Computed values

DFT (r2SCAN) gives Nb2TaP3 in Amm2, #38 a density of states within about 0.2 eV of the Fermi level of 0.179 states/eV per atom. MS2 gives InAg in P4/mmm, #123 (+3% biaxial strain in the (110) plane) a density of states within about 0.2 eV of the Fermi level of 0.347 states/eV per atom and a mean Fermi velocity of 11.78 10⁵ m/s. DFT (PBE) predicts that NiSn3P4 in I-42m (at 4 GPa) (remark: doubtful) has a density of states within about 0.2 eV of the Fermi level of 0.066 states/eV per atom. revPBE gives Co3Mn in R-3m, #166 (-0.5% biaxial strain in the (0001) plane) a density of states within about 0.2 eV of the Fermi level of 1.099 states/eV per atom, a mean Fermi velocity of 2.940 10⁵ m/s, a spin polarisation near the Fermi level of -41.82 % and a largest spin moment on one atom of 2.832 μB. When unstrained Co0.75Mn0.25 (alloy, Fm-3m) is measured, the ordered moment is 0.6 μB (for Co, average moment). DFT (PBEsol) predicts that Si4C3Ge in Cm, #8 (-3% uniaxial strain along [100]) has a density of states within about 0.2 eV of the Fermi level of 0.139 states/eV per atom and a uniaxial stress, positive in tension of -8.646 GPa. DFT (PBE) gives Cu2Ag2Cl3Br in Pmm2, #25 (remark: doubtful) a density of states within about 0.2 eV of the Fermi level of 0.046 states/eV per atom. DFT (PBEsol) gives Al2Ti4CN in P-3m1, #164 (-0.5% biaxial strain in the (0001) plane) a density of states within about 0.2 eV of the Fermi level of 0.438 states/eV per atom, an energy relative to the unstrained cell of 0.635 meV/atom and a mean in-plane stress, positive in tension of -1.571 GPa. rev-vdW-DF2 gives rutile WO2 in P42/mnm a density of states within about 0.2 eV of the Fermi level of 0.304 states/eV per atom, a shear modulus (Hill average) of 151.5 GPa, a Young's modulus (Hill average) of 388.9 GPa and an energy relative to the P63/mmc structure of 23.57 meV/atom. DFT (r2SCAN) predicts that SiSn in P-3m1, #164 has a density of states within about 0.2 eV of the Fermi level of 0.252 states/eV per atom. DFT (r2SCAN) gives SnSi6C3 in Cm, #8 (+3.6% shear strain between [100] and [010]) a density of states within about 0.2 eV of the Fermi level of 0.199 states/eV per atom, an energy relative to the unstrained cell of 3.618 meV/atom and a shear stress of 2.303 GPa. DFT (PBE) gives Pd5CdAs in P4/mmm (-0.75% uniaxial strain along [001]) a density of states within about 0.2 eV of the Fermi level of 0.362 states/eV per atom, an energy relative to the unstrained cell of 0.268 meV/atom and a uniaxial stress, positive in tension of -0.860 GPa. optB86b-vdW gives Ni2PdCoGe4 in Pm, #6 (-0.75% uniaxial strain along [100]) a density of states within about 0.2 eV of the Fermi level of 0.316 states/eV per atom. DFT-LDA gives WNbS3Se in P3m1, #156 (+1.5% biaxial strain in the (0001) plane) a density of states within about 0.2 eV of the Fermi level of 0.471 states/eV per atom. DFT (PBE) predicts that Fe2Co3Pt3 in P-4m2 (-0.8% biaxial strain in the (001) plane) has a density of states within about 0.2 eV of the Fermi level of 0.809 states/eV per atom, a spin polarisation near the Fermi level of -59.08 %, a largest spin moment on one atom of 3.042 μB, an energy relative to the unstrained cell of 1.805 meV/atom and a mean in-plane stress, positive in tension of -2.279 GPa. rSCAN predicts that ZrMoSiGe in Pmmm has a density of states within about 0.2 eV of the Fermi level of 0.526 states/eV per atom and a mean Fermi velocity of 5.705 10⁵ m/s. WC gives PdHgPb4 in I422 (+2% uniaxial strain along [001], other dimensions held) a density of states within about 0.2 eV of the Fermi level of 0.415 states/eV per atom. PBE+D3(BJ) predicts that TiSnSe4 in P-3m1 (+1% biaxial strain in the (0001) plane) has a density of states within about 0.2 eV of the Fermi level of 0.209 states/eV per atom, an energy relative to the unstrained cell of 1.454 meV/atom and a mean in-plane stress, positive in tension of 1.183 GPa. DFT (PBE) predicts that a sheet of Au2Se2Te (remark: doubtful) has a density of states within about 0.2 eV of the Fermi level of 0.587 states/eV per atom. DFT (PBE) predicts that AuIrGe2 in Pmn2_1, #31 has a density of states within about 0.2 eV of the Fermi level of 0.348 states/eV per atom. LAK predicts that NiAs-type CuSn (-0.5% uniaxial strain along [0001]) has a density of states within about 0.2 eV of the Fermi level of 0.281 states/eV per atom and a mean Fermi velocity of 11.91 10⁵ m/s. DFT (r2SCAN) gives InAgBa6 in P-6m2, #187 a density of states within about 0.2 eV of the Fermi level of 1.299 states/eV per atom. rev-vdW-DF2 gives ReTiS4 in P-6m2, #187 (on the lattice of WReS4) a density of states within about 0.2 eV of the Fermi level of 0.729 states/eV per atom, a spin polarisation near the Fermi level of 23.69 % and a largest spin moment on one atom of 0.429 μB. DFT-LDA gives TiMgH3 in Cmcm, #63 a density of states within about 0.2 eV of the Fermi level of 0.342 states/eV per atom. LDA+SOC predicts that InSr3 in Fm-3m, #225 has a density of states within about 0.2 eV of the Fermi level of 0.794 states/eV per atom and a mean Fermi velocity of 3.539 10⁵ m/s.